Computed values

With DFT-PBEsol, we obtain for Ca2Zn4InGa3 in P-4m2 a N(E) within ~0.4 eV of EF of 0.331 states/eV per atom.
With DFT (LDA), we obtain for NbRh2Al in P4/mmm, #123 a N(E) within ~0.4 eV of EF of 0.542 states/eV per atom.
With DFT (LDA), we obtain for La3TiBi5 in P63/mcm, #193 (remark: doubtful) a N(E) within ~0.4 eV of EF of 0.427 states/eV per atom.
With SCAN, we obtain for Mo3AsP2 in R32, #155 a N(E) within ~0.4 eV of EF of 0.400 states/eV per atom.
With DFT-PBEsol, we obtain for Pd3Pt3AlIn in C2/m, #12 a N(E) within ~0.4 eV of EF of 0.729 states/eV per atom, a VRH shear modulus G of 68.59 GPa, a Young's modulus E in the Hill approximation of 185.6 GPa, a maximum zone-centre phonon frequency ω_max of the modelled cell of 228.3 cm-1, a mixing energy relative to Pd6AlIn and Pt6AlIn in the Fm-3m structure of -4.849 meV per atom and a Hill-averaged Poisson ratio of 0.353.
With BLYP, we obtain for Pb substituting for Ta (site 2 of 3) in ZrTaC2 in P3m1 (1 in 9) a N(E) within ~0.4 eV of EF of 0.286 states/eV per atom.
With HSE12, we obtain for GeSi6C in Amm2 a N(E) within ~0.4 eV of EF of 0.035 states/eV per atom.
With DFT (r2SCAN), we obtain for Yb7Au3 in P63mc, #186 (remark: doubtful: the average over energy may be far from the value at the Fermi level itself, and can even change the other way) a N(E) within ~0.4 eV of EF of 6.523 states/eV per atom.
With DFT-PBEsol, we obtain for Pt4Pd3 in Immm a N(E) within ~0.4 eV of EF of 1.582 states/eV per atom.
With hybrid DFT (HSE06), we obtain for the Ga_B defect (3-fold site) in Ru2B3 in P63/mmc, #194 (x_Ga = 16.7%) a N(E) within ~0.4 eV of EF of 0.178 states/eV per atom.
Calculations on a neutral Mg-on-Ti antisite in MgTi2Pt2 in P4/mbm (30-atom cell) with HISS yield a N(E) within ~0.4 eV of EF of 0.429 states/eV per atom.
With DFT-PBEsol, we obtain for Li3MgRh4Zn4 in Cm, #8 a N(E) within ~0.4 eV of EF of 0.499 states/eV per atom and a mixing energy relative to MgRhZn and LiRhZn in the Amm2 structure of 15.16 meV per atom.
With r²SCAN+D3(BJ), we obtain for the Bi_Te defect in 1T-niobium ditelluride in P-3m1, #164 (x_Bi = 12.5%) a N(E) within ~0.4 eV of EF of 0.616 states/eV per atom.
With r²SCAN+SOC, we obtain for Cr3Si-type Ti3Pt a N(E) within ~0.4 eV of EF of 1.159 states/eV per atom.
With DFT (r2SCAN), we obtain for Ta2Ru3In in P4/mmm, #123 a N(E) within ~0.4 eV of EF of 0.760 states/eV per atom.
With hybrid DFT (HSE06), we obtain for Sm3AlC in Pm-3m a N(E) within ~0.4 eV of EF of 0.551 states/eV per atom, a spin polarization P close to the Fermi level of 4.33 % and a highest spin magnetic moment among all atomic sites of 5.024 Bohr magnetons.
With TASK, we obtain for ordered Zr0.375Ti0.625N in R-3m, #166 a N(E) within ~0.4 eV of EF of 0.370 states/eV per atom.
With DFT (r2SCAN), we obtain for the La_Sr defect (site 2 of 2) in Sr3ScFe2O9 in P-3m1, #164 (site fraction 1/9) a N(E) within ~0.4 eV of EF of 0.134 states/eV per atom, a spin polarization P close to the Fermi level of 76.87 %, a net spin magnetisation per cell of 22 Bohr magnetons and a highest spin magnetic moment among all atomic sites of 3.139 Bohr magnetons.
With DFT-PBEsol, we obtain for Ni2CuAl3 in P4/mmm a N(E) within ~0.4 eV of EF of 0.300 states/eV per atom.
Calculations on the Ag_Rh defect in ScRhPtSn in I-4m2, #119 (site fraction 1/8) with DFT (r2SCAN) yield a N(E) within ~0.4 eV of EF of 0.478 states/eV per atom.
Calculations on Ti3Rh2Pt2 in C2/m, #12 with hybrid DFT (HSE06) yield a N(E) within ~0.4 eV of EF of 0.484 states/eV per atom.
With DFT (r2SCAN), we obtain for 2H-silver nickelate in P63/mmc, #194 (remark: doubtful: the cell's symmetry or starting geometry may have kept it from a lower structure) a N(E) within ~0.4 eV of EF of 0.398 states/eV per atom and a highest spin magnetic moment among all atomic sites of 1.002 Bohr magnetons. Experimentally, AgNiO2 (2H delafossite, charge-ordered tripled cell, P6322) has an ordered moment of 1.552 μB (for Ni, 4 K, neutron powder diffraction).
With DFT (r2SCAN), we obtain for Cd substituting for Ga (site 1 of 3) in Mg2PdGa8 in Cmmm (1 in 24) a N(E) within ~0.4 eV of EF of 0.329 states/eV per atom.
Calculations on the Pb_In defect in Zr5In in P-62m, #189 (site fraction 1/6) with hybrid DFT (HSE06) yield a N(E) within ~0.4 eV of EF of 0.663 states/eV per atom.
Calculations on Mg3Sc4Cu in P4/mmm, #123 with DFT-PBEsol yield a N(E) within ~0.4 eV of EF of 1.076 states/eV per atom.
With DFT-PBEsol, we obtain for TiRh3In2 in P4/mmm a N(E) within ~0.4 eV of EF of 0.563 states/eV per atom, a VRH shear modulus G of 62.72 GPa, a Young's modulus E in the Hill approximation of 168.7 GPa, a C11 of 266.2 GPa, a C12 of 122.1 GPa and a C13 of 161.7 GPa.
With optB88-vdW, we obtain for the Sc_Ta defect (site 2 of 2) in TaSi2C3 in Cm, #8 (site fraction 1/6) a N(E) within ~0.4 eV of EF of 0.221 states/eV per atom.
Calculations on the Mo_Cr defect in Cr2Mn3Al in P4/mmm, #123 (site fraction 1/8) with DFT (LDA) yield a N(E) within ~0.4 eV of EF of 0.926 states/eV per atom.
Calculations on the Mg_Pd× defect (next to 2 Mg, 8 Pd and 2 W) in MgWPd6 in P4/mmm, #123 (32 atoms/cell) with MGGAC yield a N(E) within ~0.4 eV of EF of 0.537 states/eV per atom.
With HSE12, we obtain for the V_Au× defect (next to 12 Au) in Au4Cu in I4/mmm, #139 (25 atoms/cell) a N(E) within ~0.4 eV of EF of 0.206 states/eV per atom.
With hybrid DFT (HSE06), we obtain for the V_Ge× defect (site 2 of 3) in Y2Cu3GaGe4 in P-4m2, #115 (30 atoms/cell) a N(E) within ~0.4 eV of EF of 0.188 states/eV per atom.
Calculations on the V_Rh× defect (next to 10 Pt and 2 Rh) in Rh3Pt5 in I4/mmm, #139 (32 atoms/cell) with hybrid DFT (HSE06) yield a N(E) within ~0.4 eV of EF of 1.153 states/eV per atom.